Computed values

[DFT-r2SCAN] BiCdCsBr6 (P312): computed lowest direct band-gap energy E_dir = 3.982 eV
[r2SCANh] RbLuS2 (P63/mmc): computed lowest direct band-gap energy E_dir = 4.120 eV
[DFT-PBEsol] TiRuO3 (R3c): computed lowest direct band-gap energy E_dir = 0.335 eV
[r2SCAN0] Ba2Y2Sn2O (I4/mmm), on the lattice of Ba2Y2Ge2O: computed lowest direct band-gap energy E_dir = 0.348 eV
[DD-r2SCANH] ScCa2O3F (P4/nmm), cell parameters taken from Sr2ScO3F: computed lowest direct band-gap energy E_dir = 6.115 eV
[DSH+SOC] MgHg2Zn3Te6 (Pmm2): computed lowest direct band-gap energy E_dir = 1.385 eV
[r2SCAN+rVV10] Mo2CdMgO8 (P2): computed lowest direct band-gap energy E_dir = 2.756 eV
[DD-r2SCANH] Se3Te2 (Cc), (001) in-plane biaxial strain of +3.6%, no out-of-plane cell relaxation: computed lowest direct band-gap energy E_dir = 1.784 eV [lab value: Te0.4Se0.6 (alloy, P3121): band gap 1.25 eV (film, transmittance and reflectance)]
[HSEsol] ZnCdSr2O2Te2 (P3m1): computed lowest direct band-gap energy E_dir = 2.170 eV, hole effective mass (harmonic mean over directions) = 0.344 m_e, shear modulus (VRH average) = 25.12 GPa, modulus of elasticity (Hill average) = 64.87 GPa, elastic stiffness coefficient c11 = 95.30 GPa, elastic stiffness coefficient c12 = 43.60 GPa
[DFT-HSE06] Zn2Ag3F7 (I4/mmm), at p = 16 GPa: computed lowest direct band-gap energy E_dir = 3.604 eV
[EV93] Ag3NaK2C6 (C2/m): computed lowest direct band-gap energy E_dir = 2.773 eV
[M05] BiCu2LaO2Te2 (Cmm2): computed lowest direct band-gap energy E_dir = 2.036 eV, median of the energy distribution of optical transitions = 5.369 eV
[DFT-HSE06] Ag2CaGeS4 (I-42m), uniaxial [001] strain of -1.5%: computed lowest direct band-gap energy E_dir = 1.774 eV, E(ε) − E(0) = 0.873 meV per atom, applied uniaxial stress (σ > 0 for tension) = -0.820 GPa
[SOGGA11] In6PAs5 (C222) (remark: doubtful: the gap is so narrow that the bands may be crossed or inverted): computed lowest direct band-gap energy E_dir = 0.046 eV
[DFT-HSE06] GeSn4S7Se3 (P3m1): computed lowest direct band-gap energy E_dir = 1.309 eV
[evGW0@r2SCAN] InAlAgLiS4 (I-4): computed lowest direct band-gap energy E_dir = 3.520 eV
[PBEsol0] C8H4Cl2N2 (C2/c), at p = 1 GPa: computed lowest direct band-gap energy E_dir = 4.178 eV
[HSEsol] CuAg3Se2 (R-3m): computed lowest direct band-gap energy E_dir = 2.197 eV
[DFT-r2SCAN] Hg2Cd2S3Se (Pm), (010)-plane biaxial strain: -0.75%: computed lowest direct band-gap energy E_dir = 0.411 eV
[DFT-HSE06] Ta2LuLaN4O2 (Fmm2): computed lowest direct band-gap energy E_dir = 2.273 eV, median of the energy distribution of optical transitions = 5.812 eV
[DFT-HSE06] SrPb4Se4S (Immm), -3% biaxial strain in the (100) plane, other dimensions held: computed lowest direct band-gap energy E_dir = 1.118 eV, E(ε) − E(0) = 21.86 meV per atom, half-trace of the in-plane stress tensor (compression negative) = -4.232 GPa
[optB88-vdW] C4H10N2O4 (P212121), (001)-plane biaxial strain: -1%: computed lowest direct band-gap energy E_dir = 4.875 eV [lab value: unstrained C4H10N2O4 (P212121): optical gap 5.1 eV (single crystal, UV-vis absorbance and diffuse reflectance edge)]
[DFT-HSE06] ZnSnSSe (P3m1), (0001)-plane biaxial strain: +1%: computed lowest direct band-gap energy E_dir = 1.538 eV, hole effective mass (harmonic mean over directions) = 0.402 m_e
[HSE06+D3] InSeCl (P3m1): computed lowest direct band-gap energy E_dir = 2.621 eV
[PBE0] Y4HfSi3O14 (R-3m): computed lowest direct band-gap energy E_dir = 6.980 eV
[SCAN0] Zn3Cd2MgS6 (P3m1): computed lowest direct band-gap energy E_dir = 3.468 eV
[SOGGA11-X] CSe2 (P42/mnm), at p = 4 GPa: computed lowest direct band-gap energy E_dir = 3.999 eV
[DFT-r2SCAN] Cs2HfF4Br2 (C2/m), +3% biaxial strain in the (001) plane, other dimensions held: computed lowest direct band-gap energy E_dir = 5.590 eV
[DFT-HSE06] TiMg6Se8 (Fm-3m): computed lowest direct band-gap energy E_dir = 1.992 eV, median of the energy distribution of optical transitions = 6.278 eV
[HSEsol] Al2YLa3O9 (P3m1): computed lowest direct band-gap energy E_dir = 3.999 eV
[DFT-HSE06] InAlTe2 (Cm): computed lowest direct band-gap energy E_dir = 0.995 eV
[DFT-HSE06] Bi2OS2 (P21/c): computed lowest direct band-gap energy E_dir = 2.298 eV [lab value: Bi2OS2 (P4/nmm): optical gap 0.99 eV (from a Tauc plot that assumes a direct transition, at an unstated temperature, by diffuse reflectance, on a powder)]